With r2SCAN+D3(BJ), we obtain for AuCdSn$_{2}$ intermetallic (space group P$\bar{6}$m2, No. 187) (P$\bar{6}$m2 ordered phase, 50% dissimilar pairs) a D(E) averaged from about 0.4 eV below to about 0.4 eV above E$_{F}$ of 0.429 states/eV per atom.

Calculations on WGe2 (space group I4/mmm) (on the lattice of WSi2) with MS2 yield a theoretical energy gap of 0.0 eV.

Calculations on wurtzite aluminium arsenide (+2.4% biaxial strain parallel to (10$\bar{1}$0)) with PBEsol yield a volume of 24 Å³/atom. In experiments on unstrained AlAs (F-43m), the volume is 22.67 Å³/atom (diffraction).

Calculations on silicon(IV) oxide (space group P6$_{3}$22, No. 182) with PBE yield an electron effective mass m* of 0.57 m0. Experiment gives SiO2 (amorphous) an electron mass of 0.5 m_e (film, tunnelling effective mass, thermally grown thin oxide, Fowler-Nordheim tunnelling).

Calculations on TiCoSi (space group P-62m) (-0.75% uniaxial strain along [0001]) with optB88-vdW yield a D(E) averaged from about 0.2 eV below to about 0.2 eV above E$_{F}$ of 0.768 states/eV per atom.

With PBE+U, we obtain for tetragonal barium metatitanate (+2.4% biaxial strain parallel to (100)) a volume of 14 Å³/atom. Experiment gives unstrained BaTiO3 (P4mm) a volume of 12.81 Å³/atom (298 K, diffraction).

Calculations on hessite (disilver telluride) (+3% biaxial strain parallel to (001)) with PBE yield a maximum first-shell Ag–neighbour separation r$_{max}$ of 3.370 angstrom and a strain along the (001) plane normal of -2.993 %.

With PBE, we obtain for titanium orthosilicate (space group Cmmm, No. 65) an electron effective mass m* of 0.84 m0.

Calculations on niobium(IV) oxide (space group I4$_{1}$/amd, No. 141) (-0.5% biaxial strain parallel to (001)) with SevenNet-l3i5 (machine-learned potential) yield a strain energy per atom of 1.023 meV/atom and a ⟨σ$_{∥}$⟩ (tension positive) of -2.670 GPa.

Calculations on ZrSi$_{5}$Ge$_{6}$ (space group C2, No. 5) with PBE yield a theoretical energy gap of 0.3 eV.

Calculations on CdBeSSe (space group P3m1) with PBE yield an electron effective mass m* of 0.17 m0.

Calculations on VNbN2 (space group P3m1) with PBE yield a density of 5.959 g/cm3, a mean nearest-neighbour (NN) spacing of 1.913 angstrom, an a-axis lattice constant of 3.109 angstrom, a lattice constant c of 5.721 angstrom and a ⟨d⟩ from the V site to its 4 NNs of 1.924 angstrom.